Computed values

InSiTe<sub>3</sub> [P-31m, trigonal], Pt substitutional on In, site fraction 1/6
functional: r2SCAN+D3(BJ)
calculated width of the largest electronic gap close to E<sub>F</sub>: 0.643 eV
calculated gap between the highest occupied and lowest unoccupied levels: 0.000 eV

cadmium diarsenide [I4<sub>1</sub>22, tetragonal], vanadium substitutional on Cd, site fraction 1/16
functional: HSE06
remark: doubtful
calculated width of the largest electronic gap close to E<sub>F</sub>: 0.906 eV
measured: undoped CdAs2 (I4122): band gap 1.0 eV (approximate value, crystalline)

Cd2ZnS2Te [P3m1], neutral Te-on-Cd antisite (site 1 of 4), 36-atom cell
functional: HSE06
calculated width of the largest electronic gap close to E<sub>F</sub>: 1.528 eV
calculated gap between the highest occupied and lowest unoccupied levels: 1.528 eV

Mg<sub>3</sub>MnN<sub>3</sub> (magnesium manganese nitride) [Cmcm, orthorhombic]
functional: HSE06
calculated width of the largest electronic gap close to E<sub>F</sub>: 1.704 eV
calculated gap between the highest occupied and lowest unoccupied levels: 1.704 eV
maximum site-projected spin moment: 1.844 μ_B

BaPdI4O12 [P1], neutral O vacancy (site 9 of 12), 36-atom cell
functional: HSE12s
calculated width of the largest electronic gap close to E<sub>F</sub>: 3.215 eV
calculated gap between the highest occupied and lowest unoccupied levels: 3.215 eV
measured: undoped BaPdI4O12 (P1): band gap 1.97 eV (UV-vis diffuse reflectance)

Pb4Se3Te [C2/m], neutral Te-on-Pb antisite (site 1 of 5), 32-atom cell
functional: HSE06
calculated width of the largest electronic gap close to E<sub>F</sub>: 0.377 eV
calculated gap between the highest occupied and lowest unoccupied levels: 0.377 eV

BaIrPdO<sub>6</sub> (barium iridium palladium oxide) [P312, trigonal]
functional: r2SCAN0
calculated width of the largest electronic gap close to E<sub>F</sub>: 2.656 eV
calculated gap between the highest occupied and lowest unoccupied levels: 2.656 eV
maximum site-projected spin moment: 1.390 μ_B

In<sub>3</sub>GaAl<sub>4</sub>As<sub>8</sub> (indium gallium aluminum arsenide) [Pm, monoclinic]
functional: optB86b-vdW
calculated width of the largest electronic gap close to E<sub>F</sub>: 0.568 eV
calculated gap between the highest occupied and lowest unoccupied levels: 0.568 eV

monazite-type lanthanum arsenate [P2<sub>1</sub>/c, monoclinic]
functional: DD-PBE0
calculated width of the largest electronic gap close to E<sub>F</sub>: 7.490 eV
calculated gap between the highest occupied and lowest unoccupied levels: 7.490 eV

K<sub>2</sub>NaInBr<sub>4</sub> (potassium sodium indium bromide) [P2/m, monoclinic], Mg substitutional on Na, site fraction 1/4
functional: DD-r2SCANH
calculated width of the largest electronic gap close to E<sub>F</sub>: 3.594 eV
calculated gap between the highest occupied and lowest unoccupied levels: 0.062 eV
total spin magnetic moment of the cell: 1 μ_B
maximum site-projected spin moment: 0.073 μ_B

tantalum diselenide, S substitutional on Se in a sheet, site fraction 1/24
functional: HISS
calculated width of the largest electronic gap close to E<sub>F</sub>: 0.297 eV
calculated gap between the highest occupied and lowest unoccupied levels: 0.000 eV

cubic double perovskite barium zinc tungstate, neutral Zn-on-Ba antisite, 30-atom supercell
functional: HSEsol
calculated width of the largest electronic gap close to E<sub>F</sub>: 3.803 eV
calculated gap between the highest occupied and lowest unoccupied levels: 3.803 eV

TiZr<sub>2</sub>GeO<sub>8</sub> [Cmm2, orthorhombic]
functional: HSE06
calculated width of the largest electronic gap close to E<sub>F</sub>: 3.847 eV
calculated gap between the highest occupied and lowest unoccupied levels: 3.847 eV

BeGePAs [Cc], Si substituting for P, 1 in 8
functional: HSE06
calculated width of the largest electronic gap close to E<sub>F</sub>: 0.846 eV
calculated gap between the highest occupied and lowest unoccupied levels: 0.000 eV

HfZrSnSe<sub>6</sub> (hafnium zirconium tin selenide), Bi substitutional on Zr in a sheet, site fraction 1/4
functional: HSE06
calculated width of the largest electronic gap close to E<sub>F</sub>: 0.796 eV
calculated gap between the highest occupied and lowest unoccupied levels: 0.000 eV

Ca<sub>3</sub>ZnMnO<sub>6</sub> (calcium zinc manganese oxide) [R-3c, rhombohedral]
functional: HISS
remark: not the ground state
calculated width of the largest electronic gap close to E<sub>F</sub>: 4.829 eV
calculated gap between the highest occupied and lowest unoccupied levels: 4.829 eV
maximum site-projected spin moment: 2.783 μ_B
measured: ordered moment 2.43 μB (for Mn, neutron powder diffraction)

Ga<sub>3</sub>In<sub>5</sub>PAs<sub>7</sub> [Pmm2, orthorhombic]
functional: HSE06
calculated width of the largest electronic gap close to E<sub>F</sub>: 0.644 eV
calculated gap between the highest occupied and lowest unoccupied levels: 0.644 eV

InGa<sub>5</sub>P<sub>6</sub> (indium gallium phosphide) [R3, rhombohedral], Cd substitutional on In, site fraction 1/4
functional: HSE06
calculated width of the largest electronic gap close to E<sub>F</sub>: 1.936 eV
calculated gap between the highest occupied and lowest unoccupied levels: 0.000 eV

LiNbO3-type zinc metastannate, Ca substitutional on Sn, site fraction 1/8
functional: r2SCAN+D3(BJ)-ATM
calculated width of the largest electronic gap close to E<sub>F</sub>: 2.005 eV
calculated gap between the highest occupied and lowest unoccupied levels: 0.000 eV
measured: undoped ZnSnO3 (R3c): band gap 3.4 eV

In<sub>2</sub>GaAl<sub>3</sub>As<sub>6</sub> (indium gallium aluminum arsenide) [P3m1, trigonal], neutral interstitial As, 36-atom supercell
functional: HSE06
calculated width of the largest electronic gap close to E<sub>F</sub>: 0.568 eV
calculated gap between the highest occupied and lowest unoccupied levels: 0.000 eV

BeZnSe<sub>2</sub> (beryllium zinc selenide) [Pmc2<sub>1</sub>, orthorhombic], neutral Se-site vacancy (site 2 of 2), 32-atom supercell
functional: HSE06
calculated width of the largest electronic gap close to E<sub>F</sub>: 2.794 eV
calculated gap between the highest occupied and lowest unoccupied levels: 2.794 eV

Gd<sub>2</sub>SCl<sub>4</sub> [C2/c, monoclinic], neutral S-on-Cl antisite (next to 2 Gd), 28-atom supercell
functional: r2SCAN
calculated width of the largest electronic gap close to E<sub>F</sub>: 1.837 eV
calculated gap between the highest occupied and lowest unoccupied levels: 0.937 eV

Sc<sub>3</sub>GaAlN<sub>5</sub> (scandium gallium aluminum nitride) [R3m, rhombohedral], P substitutional on N (site 4 of 5), site fraction 1/20
functional: r2SCAN
calculated width of the largest electronic gap close to E<sub>F</sub>: 0.775 eV
calculated gap between the highest occupied and lowest unoccupied levels: 0.775 eV

Cu<sub>6</sub>SnWSe<sub>8</sub> (copper tin tungsten selenide) [F-43m, cubic], Pd substitutional on Cu, site fraction 1/24
functional: HSE06
calculated width of the largest electronic gap close to E<sub>F</sub>: 0.591 eV
calculated gap between the highest occupied and lowest unoccupied levels: 0.000 eV